Simulation summary

crystal; space group; system; functional; remark; result; expt.
SZn; P3m1; As atom occupying a S lattice site (site 7 of 8), 1 in 24; hybrid DFT (HSE06); -; "computed largest Eg near the Fermi energy 2.636 eV; computed E_gap (HOMO-LUMO) 0.000 eV"; undoped SZn (cubic, F-43m): band gap = 3.8 eV (single crystal)
Br6MnNa2Pb; R3; -; HISS; -; "computed largest Eg near the Fermi energy 4.301 eV; computed E_gap (HOMO-LUMO) 4.301 eV; highest spin magnetic moment among all atomic sites 4.706 μB"; -
chalcopyrite CuGaS2; I-42d; C substituting for Ga, 25% C; hybrid DFT (HSE06); -; "computed largest Eg near the Fermi energy 1.120 eV; computed E_gap (HOMO-LUMO) 1.120 eV; net μ_spin per cell 1 μB; highest spin magnetic moment among all atomic sites 0.375 μB"; undoped CuGaS2 (chalcopyrite, I-42d): band gap = 2.43 eV (300 K)
CaO2; C2/c; -; hybrid DFT (HSE06); -; "computed largest Eg near the Fermi energy 5.303 eV; computed E_gap (HOMO-LUMO) 5.303 eV"; -
B2Ba2ClO6Y; P21/m; -; DD-r2SCANH; -; "computed largest Eg near the Fermi energy 7.461 eV; computed E_gap (HOMO-LUMO) 7.461 eV"; -
Ag8As8K11Na4Sr; Cm; -; vdW-DF-C09; -; "computed largest Eg near the Fermi energy 0.761 eV; computed E_gap (HOMO-LUMO) 0.000 eV"; -
As4BrKO6; P6/mmm; neutral Cu in an interstitial position, 36-atom cell; hybrid DFT (HSE06); doubtful: a missing or small moment may come from starting with too little spin, or none; "computed largest Eg near the Fermi energy 2.916 eV; computed E_gap (HOMO-LUMO) 0.000 eV"; -
ilmenite-type MgO3Si; -; Ru atom occupying a Mg lattice site, 1 in 14; hybrid DFT (HSE06); -; "computed largest Eg near the Fermi energy 4.618 eV; computed E_gap (HOMO-LUMO) 4.618 eV"; undoped MgO3Si (enstatite, Pbca): band gap = 8.8 eV (300 K, normal-incidence specular reflectance)
Ca2HfO4; Pbam; Zr substituting for Hf, 1 in 4; DD-PBE0; -; "computed largest Eg near the Fermi energy 6.382 eV; computed E_gap (HOMO-LUMO) 6.382 eV"; -
α-PbO2-type F2Mg; -; Bi atom occupying a Mg lattice site, 1 in 8; DFT (r2SCAN); -; "computed largest Eg near the Fermi energy 4.606 eV; computed E_gap (HOMO-LUMO) 1.461 eV"; undoped F2Mg (P42/mnm): optical gap = 11.8 eV (single crystal, approximate one-photon absorption edge)
BaO6V2; C2/m; neutral O vacancy defect (site 3 of 3), 27-atom cell; hybrid DFT (HSE06); -; "computed largest Eg near the Fermi energy 2.724 eV; computed E_gap (HOMO-LUMO) 1.401 eV; net μ_spin per cell 2 μB; highest spin magnetic moment among all atomic sites 1.173 μB"; -
CaO6Sr5; C2/m; S atom occupying an O lattice site (site 2 of 2), 1 in 24; GW (G0W0 from r2SCAN); -; "computed largest Eg near the Fermi energy 4.737 eV; computed E_gap (HOMO-LUMO) 4.737 eV"; -
BaSrPBr; R3m; neutral P vacancy, 28-atom cell; DFT (r2SCAN); -; "computed largest Eg near the Fermi energy 0.976 eV; computed E_gap (HOMO-LUMO) 0.000 eV"; -
AlB2P3; P3m1; neutral Al-on-P antisite (site 4 of 6), 36-atom cell; r2SCAN0; -; "computed largest Eg near the Fermi energy 1.275 eV; computed E_gap (HOMO-LUMO) 1.275 eV"; -
scheelite-type LuO4V; -; Sb atom occupying a vanadium lattice site, 1 in 4; DFT (PBEsol); -; "computed largest Eg near the Fermi energy 2.687 eV; computed E_gap (HOMO-LUMO) 2.687 eV"; undoped LuO4V (I41/amd): band gap = 3.87 eV (luminescence excitation spectra)
Ba3BrInSe4; Fmmm; S atom occupying a Br lattice site, 1 in 4; hybrid DFT (HSE06); doubtful: a missing or small moment may come from starting with too little spin, or none; "computed largest Eg near the Fermi energy 3.248 eV; computed E_gap (HOMO-LUMO) 0.000 eV"; -
Au2Cs2S4Sn; C2/c; Bi atom occupying a Sn lattice site, 1 in 4; hybrid DFT (HSE06); -; "computed largest Eg near the Fermi energy 1.448 eV; computed E_gap (HOMO-LUMO) 0.768 eV; net μ_spin per cell 1 μB; highest spin magnetic moment among all atomic sites 0.165 μB"; -
ordered ZnS0.75Se0.25; Pmc21; Ga atom occupying a Zn lattice site (site 2 of 4), 1 in 16; hybrid DFT (HSE06); -; "computed largest Eg near the Fermi energy 1.866 eV; computed E_gap (HOMO-LUMO) 0.000 eV"; -
AgF4Na; Fmmm; K atom occupying a Na lattice site, 1 in 4; hybrid DFT (HSE06); -; "computed largest Eg near the Fermi energy 4.315 eV; computed E_gap (HOMO-LUMO) 3.308 eV"; -
Hf2SSe5Sn; P3m1; neutral Se vacancy defect (site 2 of 5), 36-atom cell; DD-r2SCANH; doubtful: the moment doesn't fit the electron count, so bands are partly filled on this k-mesh; "computed largest Eg near the Fermi energy 0.368 eV; computed E_gap (HOMO-LUMO) 0.000 eV; net μ_spin per cell 1.5 μB; highest spin magnetic moment among all atomic sites 0.159 μB"; -
Ba2LaO6Ru; P-1; Hf atom occupying a La lattice site, 1 in 4; hybrid DFT (HSE06); not the ground state; "computed largest Eg near the Fermi energy 0.357 eV; computed E_gap (HOMO-LUMO) 0.318 eV; net μ_spin per cell 11 μB; highest spin magnetic moment among all atomic sites 2.165 μB"; -
Pb6S2Se3Te; P-3m1; -; DD-RSH-CAM; -; "computed largest Eg near the Fermi energy 0.616 eV; computed E_gap (HOMO-LUMO) 0.616 eV"; -
As4Ge2Sn; P-42m; Pb atom occupying a Sn lattice site, 1 in 4; revPBE0; -; "computed largest Eg near the Fermi energy 0.997 eV; computed E_gap (HOMO-LUMO) 0.997 eV"; -
W3MoS2Se6; Cm; -; DFT (PBEsol); -; "computed largest Eg near the Fermi energy 0.921 eV; computed E_gap (HOMO-LUMO) 0.921 eV"; -